Calculated properties

According to PBE, InGa2Al3N6 (indium gallium aluminum nitride) (Cm) has a cell parameter a of 11.92 angstrom, a lattice parameter b of 3.222 angstrom and a c lattice constant of 7.662 angstrom.

At the PBEsol level, an As(N) center (site 2 of 4) in Hf5ZrN6 (hafnium zirconium nitride) (P2/m) (1/12 substitution) shows a cell parameter a of 5.619 angstrom, a lattice parameter b of 3.244 angstrom, a c lattice constant of 7.927 angstrom, an average nearest-neighbor distance at the 6-coordinate dopant site of 2.477 angstrom and a volume change per atom of 5.623 %.

At the r²SCAN level, a Sc(Zr) center in HfZrTiN3 (hafnium zirconium titanium nitride) (P3m1) (11.1% Sc substitution) shows a cell parameter a of 3.157 angstrom, a c lattice constant of 7.684 angstrom, an average nearest-neighbor distance at the 6-coordinate dopant site of 2.252 angstrom and a volume change per atom of -0.294 %.

At the r²SCAN level, C3Hf2N3Ti4 (C2) shows a cell parameter a of 5.386 angstrom, a lattice parameter b of 9.303 angstrom and a c lattice constant of 5.395 angstrom.

According to r²SCAN, TaWSi4 (C2/m) has a cell parameter a of 8.592 angstrom, a lattice parameter b of 3.240 angstrom and a c lattice constant of 6.485 angstrom.

According to r²SCAN, ordered Sn0.75Ge0.25O2 (Immm) has a cell parameter a of 6.253 angstrom, a lattice parameter b of 6.617 angstrom and a c lattice constant of 6.634 angstrom.

At the PBEsol level, the Pd-Au-Sn compound Pd3AuSn2 (P-3m1) shows a cell parameter a of 4.543 angstrom and a c lattice constant of 5.690 angstrom.

At the PBEsol level, a Nb(W) center in α-O3W (P4/nmm) ((001)-oriented, in-plane biaxial strain of -1%, 1 of 8 sites doped) shows a cell parameter a of 5.284 angstrom, a c lattice constant of 3.979 angstrom, an average nearest-neighbor distance at the 5-coordinate dopant site of 1.911 angstrom and a volume change per atom of 0.561 %.

At the PBEsol level, Cu3In2AlO6 (copper indium aluminum oxide) (C2/m) shows a cell parameter a of 11.55 angstrom, a lattice parameter b of 3.137 angstrom and a c lattice constant of 9.386 angstrom.

At the PBEsol level, the Na-Zn compound NaZn13 (Fm-3c) shows a cell parameter a of 12.00 angstrom. In the lab, it shows a = 12.28 Å (cF112).

At the PBEsol level, a F(O) center (site 1 of 6) in ordered Ga0.5Al1.5O3 (Cm) (1/18 substitution) shows a cell parameter a of 12.04 angstrom, a lattice parameter b of 2.977 angstrom, a c lattice constant of 5.751 angstrom, an average nearest-neighbor distance at the 3-coordinate dopant site of 2.105 angstrom and a volume change per atom of 2.672 %.

According to r²SCAN, Te5Se (C2) has a cell parameter a of 13.82 angstrom, a lattice parameter b of 4.667 angstrom and a c lattice constant of 7.895 angstrom.

At the PBEsol level, CdTe (Imm2) (under +1% of biaxial strain in the (110) plane) shows a cell parameter a of 4.547 angstrom, a lattice parameter b of 4.637 angstrom and a c lattice constant of 6.558 angstrom.

At the PBE level, an As(P) center (8-fold site) in Sc3P2 (scandium phosphide) (P4/m) (12.5% As substitution) shows a cell parameter a of 10.14 angstrom, a c lattice constant of 3.777 angstrom, an average nearest-neighbor distance at the 8-coordinate dopant site of 2.874 angstrom and a volume change per atom of 0.944 %.

At the PBE level, Si substituting for In in GaInN2 (R-3m) (1 in 7) shows a cell parameter a of 3.186 angstrom, a c lattice constant of 15.54 angstrom, an average nearest-neighbor distance at the 6-coordinate dopant site of 1.982 angstrom and a volume change per atom of 0.410 %.

At the PBE level, ordered Hg0.5Cd0.5Te (P-4m2) shows a cell parameter a of 4.684 angstrom, a c lattice constant of 6.620 angstrom, a mass density of 6.496 g/cc, an avg. NN distance rNN of 2.863 angstrom and an average bond length from Cd to its 4 closest atoms of 2.859 angstrom.

According to PBE, ordered Si0.375Ge0.625 (Amm2) has a cell parameter a of 3.988 angstrom, a lattice parameter b of 7.970 angstrom, a c lattice constant of 11.28 angstrom, a mass density of 4.144 g/cc, an avg. NN distance rNN of 2.421 angstrom and an average bond length from Si to its 4 closest atoms of 2.419 angstrom.

At the PBEsol level, HgZn4Se2STe2 (R3m) (remark: doubtful: the k-mesh, or the interpolation on it, may be too coarse) shows a cell parameter a of 4.170 angstrom, a c lattice constant of 50.48 angstrom, a mass density of 5.945 g/cc, an avg. NN distance rNN of 2.477 angstrom, an average bond length from Se to its 4 closest atoms of 2.490 angstrom and an average bond length from S to its 4 closest atoms of 2.435 angstrom.

According to r²SCAN, a N(C) center (site 2 of 8) in ordered Ge0.125Si0.875C (R3m) (12.5% N substitution) has a cell parameter a of 3.095 angstrom, a c lattice constant of 60.50 angstrom, an average nearest-neighbor distance at the 4-coordinate dopant site of 1.917 angstrom and a volume change per atom of -0.664 %.

According to PBE, WN2 (tungsten nitride) (P63/mmc) has a cell parameter a of 2.932 angstrom, a c lattice constant of 7.793 angstrom, a mass density of 12.12 g/cc, an avg. NN distance rNN of 1.638 angstrom and a minimum interatomic distance of 1.406 angstrom. Experimentally, WN2 (phase not stated) has a density of 7.7 g/cm³ (298 K).

At the r²SCAN level, cubic Ge2In2O7 shows a cell parameter a of 9.738 angstrom.

At the rev-vdW-DF2 level, ordered MoSe1.5Te0.5 (P3m1) shows a cell parameter a of 3.361 angstrom and a c lattice constant of 13.29 angstrom.

At the PBE level, a two-dimensional crystal of In5GaSe6 (indium gallium selenide) shows a cell parameter a of 6.995 angstrom, an avg. NN distance rNN of 2.619 angstrom, a thickness between the outermost atoms of 5.286 angstrom and an average bond length from In to its 4 closest atoms of 2.707 angstrom.

At the r2SCAN+D3(BJ) level, WMoSe4 (Pmma) shows a cell parameter a of 13.04 angstrom, a lattice parameter b of 3.301 angstrom and a c lattice constant of 5.719 angstrom.

At the r²SCAN level, chalcopyrite MgSiP2 (I-42d) shows a cell parameter a of 5.713 angstrom, a c lattice constant of 10.18 angstrom, a mass density of 2.285 g/cc, an avg. NN distance rNN of 2.323 angstrom and an average bond length from Si to its 4 closest atoms of 2.250 angstrom. When MgSiP2 (I-42d) is measured, a = 5.718 Å (chalcopyrite, 298 K) and the density is 2.296 g/cm³ (chalcopyrite, X-ray).

At the PBE+D3(BJ) level, PbBi2Sb2Te7 (P3m1) shows a cell parameter a of 4.367 angstrom and a c lattice constant of 23.54 angstrom.

At the LDA level, Rb3TaO8 (rubidium tantalum oxide) (I-42m) shows a cell parameter a of 6.927 angstrom, a c lattice constant of 7.654 angstrom, a mass density of 5.112 g/cc, an avg. NN distance rNN of 1.827 angstrom and an average bond length from Rb to its 8 closest atoms of 2.852 angstrom. Experimentally, it has a = 7.05, c = 8.05 Å (powder, X-ray diffraction).

At the PBE+D3(BJ) level, an As(Se) center in ordered In0.25Ga0.75Se0.25S0.75 (P3m1) (1/4 substitution) shows a cell parameter a of 3.729 angstrom, a c lattice constant of 15.51 angstrom, an average nearest-neighbor distance at the 3-coordinate dopant site of 2.397 angstrom and a volume change per atom of -0.932 %.

According to r²SCAN, a C(N) center in Al2NP (R-3m) (14.3% C substitution) has a cell parameter a of 3.136 angstrom, a c lattice constant of 16.60 angstrom, an average nearest-neighbor distance at the 6-coordinate dopant site of 2.109 angstrom and a volume change per atom of -0.095 %.

At the PBE level, MgBe3O4 (magnesium beryllium oxide) (Cm) shows a cell parameter a of 10.43 angstrom, a lattice parameter b of 2.855 angstrom, a c lattice constant of 5.007 angstrom, a mass density of 2.893 g/cc, an avg. NN distance rNN of 1.685 angstrom and a lattice parameter β (conventional cell) of 117.4 °.

At the PBE level, YNb6Sn6 (P6/mmm) shows a cell parameter a of 5.795 angstrom and a c lattice constant of 9.614 angstrom. As measured, it has a = 5.75, c = 9.5 Å (293 K, diffraction).

At the LDA level, ilmenite MgO3Sn shows a cell parameter a of 5.234 angstrom, a c lattice constant of 13.94 angstrom, a mass density of 5.758 g/cc, an avg. NN distance rNN of 2.028 angstrom and a minimum interatomic distance of 2.026 angstrom. As measured, MgO3Sn (R-3) has a = 5.25, c = 14.09 Å (ilmenite, X-ray diffraction).